{"compound": "Co2PBr", "space_group": "P-6m2", "system": "-0.5% biaxial strain in the (0001) plane", "method": "PBEsol", "calculated band gap [eV]": 0.0}
{"compound": "h-barium metatitanate", "method": "PBE", "calculated band gap [eV]": 1.7, "expt.": "BaTiO3 (P4mm): band gap = 3.05 eV (ceramic, 298 K)"}
{"compound": "GaInO3", "space_group": "R3c", "method": "PBE", "calculated band gap [eV]": 1.5, "expt.": "GaInO3 (β-Ga2O3 type, C2/m): band gap = 3.3 eV (approximate)"}
{"compound": "YAlO3", "space_group": "Imma", "system": "+0.75% uniaxial strain along [001]", "method": "PBEsol", "calculated band gap [eV]": 4.3}
{"compound": "zinc germanium dinitride", "space_group": "P6̄m2", "method": "optB88-vdW", "calculated band gap [eV]": 0.0, "expt.": "ZnGeN2 (Pna21): band gap = 3.2 eV"}
{"compound": "InNbS4", "space_group": "Cmmm", "method": "PBE0", "calculated band gap [eV]": 0.4}
{"compound": "GaB₂As₂Sb", "space_group": "P3m1", "method": "B3PW91", "calculated band gap [eV]": 1.4}
{"compound": "LiSbTi₂S₆", "space_group": "R3", "method": "PBEsol", "remark": "doubtful: the k-points may have missed a band edge, or a crossing of bands", "calculated band gap [eV]": 0.5}
{"compound": "Si₃C₂", "space_group": "Imm2", "system": "at 20 GPa", "method": "RPBE", "calculated band gap [eV]": 0.0}
{"compound": "Ni₃PtSi₄", "space_group": "P2₁", "system": "+1.5% uniaxial strain along [001]", "method": "PBE", "calculated band gap [eV]": 0.0}
{"compound": "bismuth oxyselenide", "space_group": "I4/mmm", "system": "+0.8% biaxial strain in the (110) plane", "method": "SCAN", "calculated band gap [eV]": 0.7}
{"compound": "ordered Sn₀.₅Ge₁.₅SiN₄", "space_group": "Pm", "system": "+3.6% biaxial strain in the (001) plane", "method": "PBE", "calculated band gap [eV]": 1.6}
{"compound": "Mg2CdZn2Te5", "space_group": "Imm2", "system": "+1.5% biaxial strain in the (010) plane, other dimensions held", "method": "PBEsol", "calculated band gap [eV]": 1.2}
{"compound": "HfGeSi₂O₈", "space_group": "Pm", "system": "+3% biaxial strain in the (010) plane", "method": "GW (G0W0@PBE)", "calculated band gap [eV]": 3.7}
{"compound": "In₅NAs₄", "space_group": "R3m", "method": "r²SCAN", "calculated band gap [eV]": 0.0}
{"compound": "SnGeO4", "system": "sheet, +1.6% uniaxial strain along a shortest lattice vector", "method": "HSE06", "calculated band gap [eV]": 4.5}
{"compound": "SnAsO₃", "space_group": "Fm3̄m", "method": "HSE06", "calculated band gap [eV]": 1.2}
{"compound": "zincblende Si₀.₅Ge₀.₅", "method": "AM05", "calculated band gap [eV]": 0.5, "expt.": "Si0.5Ge0.5 (alloy, amorphous): optical gap = 1.43 eV (film, hydrogenated a-Si,Ge:H, about 50 at.% Ge, magnetron sputtered, Tauc plot)"}
{"compound": "gadolinium monobismuthide", "space_group": "Fm3̄m", "system": "-0.8% biaxial strain in the (111) plane", "method": "LDA", "calculated band gap [eV]": 0.0}
{"compound": "ordered Hf₃Ta₀.₅Nb₀.₅C₄", "space_group": "C2/m", "system": "-4.5% biaxial strain in the (001) plane", "method": "r²SCAN", "calculated band gap [eV]": 0.0}
{"compound": "cubic barium dichloride", "space_group": "Fm3̄m", "system": "+0.75% uniaxial strain along [001]", "method": "GW (G0W0@PBE)", "calculated band gap [eV]": 7.7}
{"compound": "CuSbBr₂I₂", "space_group": "P2/m", "system": "at 1.5 GPa", "method": "PBE+D3(BJ)", "calculated band gap [eV]": 0.2}
{"compound": "ordered BaZr₀.₅Ti₀.₅O₃", "space_group": "P4mm", "method": "HSE06", "calculated band gap [eV]": 3.3, "expt.": "BaZr0.5Ti0.5O3 (alloy, Pm-3m): band gap = 3.3 eV (diffuse reflectance)"}
{"compound": "In₃Y", "space_group": "Pm3̄m", "system": "at 10 GPa", "method": "r2SCAN+SOC", "calculated band gap [eV]": 0.0, "expt.": "In3Y (L1_2, Pm-3m) at ambient pressure: band gap = 0 eV (a metal, no gap)"}
{"compound": "2H-stannic sulfide", "method": "PBEsol0", "calculated band gap [eV]": 2.6, "expt.": "band gap = 2.21 eV (single crystal, grown by chemical vapor transport)"}
{"compound": "ordered GaTe₀.₅Se₀.₅", "system": "nanosheet, +1.5% uniaxial strain along a shortest lattice vector", "method": "r²SCAN", "calculated band gap [eV]": 1.7}
{"compound": "GaScO₃", "space_group": "P6₃/mmc", "system": "+2% biaxial strain in the (0001) plane", "method": "PBEsol", "calculated band gap [eV]": 2.8}
{"compound": "ordered W₀.₇₅Mo₀.₂₅O₃", "space_group": "P4/mmm", "system": "-2% biaxial strain in the (110) plane", "method": "LDA", "calculated band gap [eV]": 0.2}
{"compound": "ordered Mg₀.₂₅Cd₀.₂₅Zn₀.₅S", "space_group": "P3m1", "method": "PBE0@PBE", "calculated band gap [eV]": 3.3}
{"compound": "BaKI₃", "space_group": "P4/mbm", "method": "HSE06@PBE", "calculated band gap [eV]": 4.2}
{"compound": "NbTaN", "space_group": "P4/nmm", "system": "+2% biaxial strain in the (110) plane, other dimensions held", "method": "PBE", "calculated band gap [eV]": 0.0}
{"compound": "GeTiO₃", "space_group": "I4/m", "system": "at 0.5 GPa", "method": "revTPSS", "calculated band gap [eV]": 1.8}